First-principles data

Ta$_3$CuO$_8$ (P$\bar{6}$2m, no. 189) | r2SCANh | cell volume per atom: 11.1 Å^3/atom
Mn$_2$HF$_3$ (P$\bar{3}$m1, no. 164) | r2SCAN+U | cell volume per atom: 12.9 Å^3/atom
ceric molybdate (CeMo$_2$O$_8$) (P$\bar{3}$m1, no. 164) | r2SCAN+rVV10 | cell volume per atom: 15.0 Å^3/atom
Ti$_3$ZnBi$_2$Sr$_2$O$_{12}$ (R3, no. 146) | DFT-r2SCAN | cell volume per atom: 12.5 Å^3/atom
Zn6Ge5SiAs12 (C2) | DFT-r2SCAN | cell volume per atom: 22.4 Å^3/atom
wurtzite GaP (P63mc) | DFT-HSE06 | cell volume per atom: 20.4 Å^3/atom [experiment: GaP (F-43m): volume 20.24 Å³/atom (diffraction)]
Ca4HfN4 (Cmcm) | DFT-r2SCAN | cell volume per atom: 17.0 Å^3/atom
Al$_4$OsMo$_2$B$_2$ (Cmmm, no. 65) | DFT-r2SCAN | cell volume per atom: 12.3 Å^3/atom
Sm7Mn9O28 (Pm) | r2SCAN+U | cell volume per atom: 11.4 Å^3/atom
GePS (Pnma, no. 62) | DFT-r2SCAN | cell volume per atom: 22.9 Å^3/atom
ReMo$_2$ (P$\bar{3}$m1, no. 164) | DFT-r2SCAN | cell volume per atom: 15.3 Å^3/atom
NiSmH$_3$ (Cmcm, no. 63) | DFT-r2SCAN | cell volume per atom: 9.9 Å^3/atom
Li2MgNb4O8 (P2/m) | DFT-r2SCAN | cell volume per atom: 10.4 Å^3/atom
Ga4Al (I4/m) | DFT-PBEsol | cell volume per atom: 17.3 Å^3/atom
Lu$_3$LaTe$_6$ (C2/m, no. 12) | DFT-HSE06 | cell volume per atom: 36.0 Å^3/atom
TaTi$_2$GaScSbO$_{12}$ (Cm, no. 8) | DFT-r2SCAN | cell volume per atom: 11.0 Å^3/atom
AlInZn$_4$MgO$_8$ (Pm, no. 6) | DFT-r2SCAN | cell volume per atom: 11.5 Å^3/atom
Eu2Ta4WMoS12 (Amm2) | DFT-r2SCAN | cell volume per atom: 21.0 Å^3/atom
In$_2$NaS$_3$ (Immm, no. 71) | r2SCAN+rVV10 | cell volume per atom: 20.8 Å^3/atom
Ru$_2$TiO$_6$ (P2$_1$2$_1$2, no. 18) | DFT-r2SCAN | cell volume per atom: 10.6 Å^3/atom
SrCo2(AsO4)2 (P-1) | r2SCAN+U | cell volume per atom: 12.8 Å^3/atom [experiment: volume 12.70 Å³/atom (diffraction)]
Zn$_2$La$_3$N$_3$ (I4/mmm, no. 139) | DFT-r2SCAN | cell volume per atom: 18.0 Å^3/atom
Fe$_4$Ba$_2$OS$_5$ (Pmc2$_1$, no. 26) | DFT-r2SCAN | cell volume per atom: 21.4 Å^3/atom
ZnCu$_2$GeTe$_4$ (Pc, no. 7) | r2SCAN+rVV10 | cell volume per atom: 26.7 Å^3/atom
BiNaSe$_2$ (R$\bar{3}$m, no. 166) | r2SCAN+rVV10 | cell volume per atom: 26.4 Å^3/atom
Th$_2$CH$_2$ (P$\bar{3}$m1, no. 164) | r2SCAN+D4 | cell volume per atom: 15.8 Å^3/atom
WMgYLiN$_4$ (Pc, no. 7) | DFT-r2SCAN | cell volume per atom: 13.8 Å^3/atom
Zr2N2Te (P63/mmc) | DFT-HSE06 | cell volume per atom: 16.5 Å^3/atom
Al$_8$Cu$_3$Pd (Pm$\bar{3}$m, no. 221) | DFT-r2SCAN | cell volume per atom: 16.1 Å^3/atom
Ca2CdBi2 (Pnma) | r2SCAN+rVV10 | cell volume per atom: 30.7 Å^3/atom
LaSr$_3$O$_4$ (Pm$\bar{3}$m, no. 221) | DFT-PBEsol | cell volume per atom: 16.6 Å^3/atom
AlNOF$_4$ (Pbcm, no. 57) | r2SCAN+rVV10 | cell volume per atom: 11.1 Å^3/atom